{"compound": "Ti₂NbPd₈", "space_group": "C2/m", "method": "DFT-r2SCAN", "cell length a [Å]": 13.98, "b-axis length [Å]": 3.956, "unit-cell edge length c [Å]": 6.396, "density [g/cm3]": 10.35, "mean distance to the closest neighbouring atom [Å]": 2.647, "lattice angle β of the conventional cell [°]": 109.4}
{"compound": "WB (tungsten monoboride)", "space_group": "P2₁/m", "method": "DFT-r2SCAN", "cell length a [Å]": 3.164, "b-axis length [Å]": 3.101, "unit-cell edge length c [Å]": 4.515, "density [g/cm3]": 15.58, "mean distance to the closest neighbouring atom [Å]": 2.095, "mean separation ⟨d⟩ between tungsten and its 7 closest neighbors [Å]": 2.355, "experiment": "WB (I41/amd): density 15.2 g/cm³ (298 K)"}
{"compound": "Co₄Pt₅", "space_group": "I4/mmm", "system": "Fe substituting for Pt (next to 8 Co and 4 Pt), sublattice concentration 1/15", "method": "DFT-r2SCAN", "cell length a [Å]": 8.077, "unit-cell edge length c [Å]": 3.710, "average distance from the impurity site to the 12 nearest atoms [Å]": 2.640, "change in average atomic volume [%]": -1.136}
{"compound": "Ni6InSn", "space_group": "P-6m2", "system": "Au substituting for Ni (site 2 of 2), 1 in 18", "method": "DFT-r2SCAN", "cell length a [Å]": 5.287, "unit-cell edge length c [Å]": 4.234, "average distance from the impurity site to the 12 nearest atoms [Å]": 2.684, "change in average atomic volume [%]": 2.644}
{"compound": "In₄BSb₅", "space_group": "Cm", "system": "Cd substituting for In (site 1 of 2), sublattice concentration 1/12", "method": "DFT-r2SCAN", "cell length a [Å]": 7.721, "b-axis length [Å]": 22.35, "unit-cell edge length c [Å]": 4.369, "average distance from the impurity site to the 4 nearest atoms [Å]": 2.798, "change in average atomic volume [%]": -0.563}
{"compound": "ScNi₇", "space_group": "P6̄m2", "system": "Pd substituting for Ni (site 3 of 3), sublattice concentration 1/21", "method": "DFT-PBEsol", "cell length a [Å]": 5.073, "unit-cell edge length c [Å]": 4.113, "average distance from the impurity site to the 12 nearest atoms [Å]": 2.577, "change in average atomic volume [%]": 1.784}
{"compound": "α-tungsten trioxide", "space_group": "P4/nmm", "system": "Fe substituting for W, Fe doping level: 12.5%", "method": "DFT-r2SCAN", "cell length a [Å]": 5.297, "unit-cell edge length c [Å]": 3.917, "average distance from the impurity site to the 5 nearest atoms [Å]": 1.803, "change in average atomic volume [%]": -1.958}
{"compound": "ZrO2", "space_group": "C2/m", "method": "DFT-HSE06", "cell length a [Å]": 6.146, "b-axis length [Å]": 8.889, "unit-cell edge length c [Å]": 5.728, "density [g/cm3]": 4.608, "mean distance to the closest neighbouring atom [Å]": 2.055, "lattice angle β of the conventional cell [°]": 121.6, "experiment": "ZrO2 (phase not stated): density 6.1 g/cm³ (ceramic, approximate value)"}
{"compound": "NbPd₂Al", "space_group": "P4/mmm", "system": "Si substituting for Al, sublattice concentration 1/8", "method": "DFT-r2SCAN", "cell length a [Å]": 2.874, "unit-cell edge length c [Å]": 7.290, "average distance from the impurity site to the 12 nearest atoms [Å]": 2.659, "change in average atomic volume [%]": -0.250}
{"compound": "Zr₂TaC₂N", "space_group": "P3m1", "method": "DFT-r2SCAN", "cell length a [Å]": 3.251, "unit-cell edge length c [Å]": 7.947, "density [g/cm3]": 9.166, "mean distance to the closest neighbouring atom [Å]": 2.257, "shortest interatomic distance [Å]": 2.196}
{"compound": "TiPdGe", "space_group": "P6̄2m", "system": "Hf substituting for Ti, Hf doping level: 16.7%", "method": "DFT-r2SCAN", "cell length a [Å]": 6.624, "unit-cell edge length c [Å]": 3.742, "average distance from the impurity site to the 11 nearest atoms [Å]": 2.888, "change in average atomic volume [%]": 1.332}
{"compound": "Li₂ZnSiS₄", "space_group": "C2", "method": "DFT-PBEsol", "cell length a [Å]": 7.825, "b-axis length [Å]": 9.957, "unit-cell edge length c [Å]": 5.534, "density [g/cm3]": 2.566, "mean distance to the closest neighbouring atom [Å]": 2.230, "mean separation ⟨d⟩ between silicon and its 4 closest neighbors [Å]": 2.135}
{"compound": "Au₅AgSi", "space_group": "P4/mmm", "method": "DFT-r2SCAN", "cell length a [Å]": 4.193, "unit-cell edge length c [Å]": 7.001}
{"compound": "rhombohedral antimony", "system": "substitutional Au dopant, Au doping level: 6.25%", "method": "DFT-r2SCAN", "cell length a [Å]": 4.284, "unit-cell edge length c [Å]": 11.23, "average distance from the impurity site to the 6 nearest atoms [Å]": 2.974, "change in average atomic volume [%]": -5.816}
{"compound": "K₂TiO₃ (potassium metatitanate)", "space_group": "Cmcm", "system": "Cs substituting for K, sublattice concentration 1/12", "method": "DFT-HSE06", "cell length a [Å]": 10.22, "b-axis length [Å]": 7.012, "unit-cell edge length c [Å]": 5.469, "average distance from the impurity site to the 5 nearest atoms [Å]": 2.947, "change in average atomic volume [%]": 2.245}
{"compound": "Ca2PtSi", "space_group": "R3m", "method": "DFT-r2SCAN", "cell length a [Å]": 4.178, "unit-cell edge length c [Å]": 22.79}
{"compound": "L21 Zr₂TiAl", "method": "DFT-r2SCAN", "cell length a [Å]": 6.857, "experiment": "a = 6.842 Å"}
{"compound": "Rb₂CoF₄", "space_group": "I4/mmm", "method": "DFT-r2SCAN", "cell length a [Å]": 4.130, "unit-cell edge length c [Å]": 13.62, "density [g/cm3]": 4.371, "mean distance to the closest neighbouring atom [Å]": 2.256, "shortest interatomic distance [Å]": 2.005, "experiment": "a = 4.135, c = 13.67 Å (K2NiF4 type)"}
{"compound": "Tl₃TiOF₅", "space_group": "P1", "system": "Nb substituting for Ti, sublattice concentration 1/4", "method": "DFT-HSE06", "cell length a [Å]": 6.133, "b-axis length [Å]": 6.329, "unit-cell edge length c [Å]": 6.673, "average distance from the impurity site to the 6 nearest atoms [Å]": 2.025, "change in average atomic volume [%]": 1.019}
{"compound": "YMn₆Ge₆", "space_group": "P6/mmm", "system": "As substituting for Ge (site 2 of 3), As doping level: 5.56%", "method": "DFT-r2SCAN", "cell length a [Å]": 5.176, "unit-cell edge length c [Å]": 8.155, "average distance from the impurity site to the 6 nearest atoms [Å]": 2.494, "change in average atomic volume [%]": 0.093}
{"compound": "rhombohedral barium titanate", "system": "Si substituting for Ti, Si doping level: 11.1%", "method": "DFT-HSE06", "cell length a [Å]": 5.711, "unit-cell edge length c [Å]": 7.021, "average distance from the impurity site to the 6 nearest atoms [Å]": 2.034, "change in average atomic volume [%]": 1.519}
{"compound": "CaRuNiGa₂", "space_group": "I4̄m2", "method": "DFT-r2SCAN", "cell length a [Å]": 4.171, "unit-cell edge length c [Å]": 10.05, "density [g/cm3]": 6.444, "mean distance to the closest neighbouring atom [Å]": 2.567, "shortest interatomic distance [Å]": 2.401}
{"compound": "ZrTaIr₂Si₂", "space_group": "P2₁/m", "system": "Nb substituting for Ta, sublattice concentration 1/4", "method": "DFT-r2SCAN", "cell length a [Å]": 6.487, "b-axis length [Å]": 3.874, "unit-cell edge length c [Å]": 7.325, "average distance from the impurity site to the 15 nearest atoms [Å]": 2.979, "change in average atomic volume [%]": 0.134}
{"compound": "Pt₃Ni₇", "space_group": "Pmm2", "system": "Cu substituting for Ni (site 3 of 7), sublattice concentration 1/28", "method": "DFT-PBEsol", "cell length a [Å]": 2.617, "b-axis length [Å]": 3.483, "unit-cell edge length c [Å]": 13.14, "average distance from the impurity site to the 12 nearest atoms [Å]": 2.561, "change in average atomic volume [%]": 0.183}